Computed values

## Cu2ZnSiS2Se2 (Fmm2), 12 GPa
DFT-PBEsol results
CBM effective mass: 0.19 mₑ

## SrPdSb3 (I4mm)
DFT-r2SCAN results
density of electronic states g(E) within roughly 0.2 eV on either side of the Fermi level: 0.386 states/eV per atom
Voigt–Reuss–Hill shear modulus: 12.80 GPa
Young's modulus E in the Hill approximation: 35.91 GPa
stiffness matrix element C11: 79.77 GPa
stiffness matrix element C12: 65.62 GPa
stiffness matrix element C13: 43.62 GPa

## L12 Mn3Ge (Pm-3m), (111)-plane biaxial strain: +1.6%, cell clamped out of plane
DFT-PBEsol results
net magnetization: 1.3 μB per atom
lab value: unstrained Mn3Ge (D0_22, I4/mmm): saturation moment per atom 0.23 μB (298 K, composition Mn3.4Ge)

## CsVAs2O7 (C2), +1.5% equibiaxial strain in (010)
DFT-PBEsol results
atomic volume: 19 A^3/atom

## MgPtNiIn (F-43m), at 4 GPa
DFT-PBEsol results
atomic volume: 15 A^3/atom

## TiNb4 (C2/m), [100] axis strained uniaxially by -0.8%
PET-OMat-S (machine-learned potential) results
atomic volume: 18 A^3/atom

## C16H4F10N4 (P-1)
DSH results
remark: doubtful: the step to a band edge, which was taken from another method's bands, may not hold here
computed bandgap: 4.9 eV

## SrC2 (C2/m)
DFT-r2SCAN results
remark: doubtful: it includes the strain energy of another functional's geometry
energy relative to the P-1 (form 1) phase: -3.000 meV per atom

## CuFe3PtNi (Pm)
DFT-PBEsol results
atomic volume: 12 A^3/atom

## HfTaMn2 (Cmmm)
DFT-r2SCAN results
net magnetization: 0.1 μB per atom

## InSe2 (P-3m1)
rev-vdW-DF2 results
density of electronic states g(E) within roughly 0.2 eV on either side of the Fermi level: 0.653 states/eV per atom
mean Fermi velocity ⟨v_F⟩: 5.892 10⁵ m/s

## ordered GaSe0.5S0.5 (P2_1/m)
MS-B86bl results
remark: doubtful: it includes the strain energy of another functional's geometry
relative energy E_rel (reference: P2/m ordering): -3.735 meV per atom

## Cr3Au (Pm-3n), keeping the V3Au lattice
DFT-HSE06 results
density of electronic states g(E) within roughly 0.2 eV on either side of the Fermi level: 0.282 states/eV per atom
largest local magnetic moment (spin contribution): 2.801 μ_B

## In4C3 (R-3m)
DFT-PBEsol results
bulk elastic modulus: 107 GPa

## PbSb2S4 (R-3m)
DFT-HSE06 results
computed bandgap: 1.0 eV
lab value: PbSb2S4 (zinkenite, orthorhombic): band gap 1.38 eV (77 K, photoconductivity spectra)

## delta-dinickel silicide, [010] axis strained uniaxially by +2%
DFT-r2SCAN results
density of electronic states g(E) within roughly 0.4 eV on either side of the Fermi level: 0.406 states/eV per atom
E(ε) − E(0): 3.277 meV per atom
σ_uniaxial (tensile > 0): 4.875 GPa

## MgCd5S2Te4 (P3m1)
DFT-PBEsol results
stiffness matrix element C33: 74.69 GPa
stiffness matrix element C44: 11.60 GPa
polycrystalline Poisson's ratio ν (Hill average): 0.361
longitudinal wave velocity of the polycrystalline aggregate: 3.473 km s⁻¹
v_t (polycrystal): 1.620 km s⁻¹
Θ_D (elastic): 173.5 K

## Hf3SiC (Cmcm), -0.8% equibiaxial strain in (001)
DFT-r2SCAN results
longest Hf–neighbour distance in the first coordination sphere: 2.272 angstrom
ε_⊥ (normal to the (001) plane): 0.511 %

## CaTcF6 (R-3)
GAM results
energy relative to the P312 phase: -19.29 meV per atom

## Co8Fe4AlSi3 (Pm-3m), +3% equibiaxial strain in (001)
DFT (LDA) results
density of electronic states g(E) within roughly 0.4 eV on either side of the Fermi level: 1.035 states/eV per atom
spin polarization P close to the Fermi level: -58.91 %
largest local magnetic moment (spin contribution): 2.653 μ_B

## Au2CdGeS4 (Pmn2_1), keeping the Ag2CdGeS4 lattice
DFT-HSE06 results
remark: doubtful
extinction coefficient k at 589 nm: 0.000

## TlTaF8 (Amm2)
DFT-HSE06 results
remark: doubtful: two programs disagree under PBEsol
index of refraction at 193 nm: 1.781
extinction coefficient k at 193 nm: 0.355

## MgNi2O3 (C2/m)
DFT-PBEsol results
remark: doubtful
atomic volume: 9 A^3/atom

## BaCoNi3O8 (R-3m)
DFT-r2SCAN results
net magnetization: 0.1 μB per atom

## Ba7Y3O2 (Cmmm)
MS-B86bl results
remark: doubtful: it includes the strain energy of another functional's geometry
formation energy from the elements: -0.5 eV per atom

## TaMoCo5Pt (Amm2)
DFT-r2SCAN results
net magnetization: 0.5 μB per atom

## LuVPO (Pmma)
DFT-HSE06 results
largest local magnetic moment (spin contribution): 2.149 μ_B

## Al6AsP5 (Cm), -2% uniaxial strain along [001]
DFT-r2SCAN results
hole conductivity effective mass (directional harmonic mean): 0.367 mₑ
E(ε) − E(0): 3.578 meV per atom
σ_uniaxial (tensile > 0): -2.697 GPa

## CdHg2Zn2Se5 (R3m)
MACE-MPA-0+D3(BJ) (machine-learned potential) results
stiffness matrix element C44: 10.89 GPa
polycrystalline Poisson's ratio ν (Hill average): 0.374
longitudinal wave velocity of the polycrystalline aggregate: 3.282 km s⁻¹
v_t (polycrystal): 1.472 km s⁻¹
Θ_D (elastic): 165.7 K

## W2N3Br3 (Pm)
SCAN results
density of electronic states g(E) within roughly 0.2 eV on either side of the Fermi level: 0.348 states/eV per atom

## Mg3Sc4Al (P4/mmm)
rVV10 results
atomic volume: 22 A^3/atom

## Li2MoF6 (lithium hexafluoromolybdate(IV)) (P312)
OFR2 results
atomic volume: 11 A^3/atom
lab value: Li2MoF6 (P42/mnm): volume 11.21 Å³/atom (diffraction)